Calculated properties

cubic Be2Re (Fd-3m, cubic) by DFT (PBE) → formation energy -0.36 eV/atom
orthorhombic InRh2Si (Pmmn, orthorhombic) by DFT (r2SCAN) → formation energy -0.69 eV/atom
rock-salt CsH (Fm-3m) by r2SCANh → net magnetization 0.00 μB per atom
trigonal CdCl2 (P-3m1, trigonal) by r2SCAN+D4 → D_calc 4.04 g/cm³; vs experiment: CdCl2 (R-3m): density 4.05 g/cm³ (298 K)
Zn2In2S5 (R3m) by r2SCAN+rVV10 → net magnetization 0.00 μB per atom
HfO2: monoclinic HfO2 with 2 Ti and 2 H added, and 2 Hf removed, structure ecdf39 by our DFT code (PBEsol) → relative energy (starting structure = 0) -1.05 eV
AlIn3Sb4 subjected to a strain of −2% by VASP (HSE06, coarse mesh) → log10 of the direct hole-hole-electron Auger recombination coefficient -28.86 cm⁶/s, energy offset of the lowest satellite valley (X or L) 0.256 eV
2H-I2Pb by r2SCAN+rVV10 → D_calc 6.03 g/cm³, energy above the convex hull of competing phases -732 meV per atom, E_coh 2.74 eV/atom; vs experiment: density 6160 kg/m³, or 6.16 g/cm³ (hexagonal, 298 K), cohesive energy 2.031 eV per atom (298 K)
monoclinic B10BeC4 (C2, monoclinic) by hybrid DFT (HSE06) → calculated energy gap 2.16 eV
rhombohedral Cu2IrO4Rh (R-3m, rhombohedral) by DFT (r2SCAN) → formation energy -0.68 eV/atom
orthorhombic Cl3SnTl (Pnma, orthorhombic) by r2SCAN+rVV10 → V/N 29.8 Å3/atom
trigonal AgF6Li (P-31c, trigonal) by DD-RSH-CAM with spin-orbit coupling → calculated DD-RSH-CAM direct–fundamental gap difference E_g,dir − E_g 0.08 eV
B1 LuS(100) surface by r2SCAN+rVV10 → electron work function 2.44 eV
orthorhombic BaSi5Yb3 (Cmcm, orthorhombic) by r2SCAN+rVV10 → V/N 22.3 Å3/atom
HfN/1.8 nm HfO2/0.5 nm SiO2 gate stack (cap plane: 1 Sr, O plane: 2 N) by PBEsol rigid separation → interfacial work of separation 6.34 J m-2
rhombohedral PtTe (R-3m, rhombohedral) by optB86b-vdW → formation energy -0.31 eV/atom
cubic IrNi4Zr (F-43m, cubic) by DFT (PBE) → highest magnetic moment on any atom 0.30 μ_B, saturation magnetic polarisation J_s 0.18 T, Fermi-level spin polarization magnitude 8 %, energy by which FM order is favored over the best competing order 4 meV per magnetic atom
hexagonal O2SSc2 (P63/mmc, hexagonal) by DFT (r2SCAN) → D_calc 3.78 g/cm³, energy above the convex hull of competing phases -34 meV per atom, E_coh 6.68 eV/atom
hexagonal B2LaRu3 (P6/mmm, hexagonal) by DFT (PBE) → V/N 13.7 Å3/atom; vs experiment: volume 13.63 Å³/atom (diffraction)
monoclinic Al7Cu16Sm6 (Cm, monoclinic) by DFT (r2SCAN) → formation energy -0.35 eV/atom
hexagonal Cl3Tl (P-62c, hexagonal) by r2SCAN+rVV10 → D_calc 4.77 g/cm³, energy above the convex hull of competing phases 45 meV per atom, E_coh 2.47 eV/atom; vs experiment: Cl3Tl (C2/m): density 4.7 g/cm³ (298 K), cohesive energy 209 kcal/mol (298 K)
orthorhombic CdSnY (Pnma, orthorhombic) by DFT (PBEsol) → net magnetization 0.00 μB per atom
rhombohedral AlDyO3 (R-3c, rhombohedral) by DFT (r2SCAN) (remark: 4f moments left out) → net magnetization 0.00 μB per atom
Li2CdPb (F-43m) by DFT (r2SCAN) → V/N 20.7 Å3/atom; vs experiment: volume 19.97 Å³/atom (diffraction)